formula & space group & system & functional & remark & result & experiment \\
\hline
Gd$_{2}$Mo$_{3}$O$_{12}$ & Pba2 & H at an interstitial site & DFT-r2SCAN & - & binding energy of a single interstitial H atom -0.96 eV; ΔV on adding one H atom 1.0 Å^3; change in total magnetic moment of the cell on adding one H atom 1 μ_B & - \\
BiCu$_{16}$In$_{8}$Al$_{7}$Se$_{16}$S$_{16}$ & P1 & - & r2SCANh & - & magnetization M 0.00 μ_B/atom & - \\
orthorhombic BiB$_{3}$O$_{6}$ & - & - & a fit to the RPA's screening (on r2SCAN's bands) & - & inverse screening length 1.47 Å⁻¹ & - \\
chalcopyrite CuGaS$_{2}$ & - & - & DFT-r2SCAN & - & volume 18.6 A^3/atom & volume 18.72 Å³/atom (diffraction) \\
Ho3ONSe2 & C2/m & interstitial Mg & the study of a defect in HSE06 (with r2SCAN's lattice and size correction) & 4f levels left out & donor ionisation energy E$_{C}$ − E$_{D}$ calculated with HSE06 0.19 eV; defect acceptor charge transition level (CTL) relative to E$_{V}$ from the HSE06 hybrid functional 2.80 eV; HSE06 trap depth of the deepest defect level, relative to the nearest band edge 0.42 eV & - \\
LuTa3O9 & P21/m & (101) surface & DFT-r2SCAN & - & specific surface energy 0.83 J/m^2 & - \\
Hf$_{4}$TiN$_{4}$ & I4/m & - & DFT-r2SCAN & - & elongation of the equilibrium crystal habit 1; equilibrium crystal shape (ECS) flatness 1.06; percentage of total facet area from the dominant form in the equilibrium morphology 62 %; Wulff-shape surface energy Σγ_hkl A$_{hkl}$/ΣA_hkl 1.753 J/m^2; formation energy E$_{f}$ of 5 nm NPs -1.540 eV per atom & - \\
Ba$_{2}$CaAs$_{2}$ & P2$_{1}$/c & - & r2SCAN+rVV10 & - & volume 35.2 A^3/atom & - \\
Nb9VO25 & I-4 & - & DFT-r2SCAN & - & calculated lowest direct bandgap 2.74 eV & - \\
Hf$_{2}$S$_{3}$ & C2/m & - & DFT (LDA) & - & bulk modulus K 97 GPa & - \\
Ca(N$_{3}$)$_{2}$ & Fddd & - & a search for surface states (r2SCAN) & - & calculated in-gap extent of unoccupied surface states below the bulk CBM 0.00 eV; calculated energy by which filled surface states extend into the bandgap 0.18 eV; calculated part of the energy gap E$_{g}$ taken up by surface states 0.18 eV & - \\
K$_{2}$UTeO$_{7}$ & P2$_{1}$/c & - & DFT-HSE06 & - & calculated lowest direct bandgap 4.01 eV; calculated E$_{gap}$ with SO coupling 3.77 eV & - \\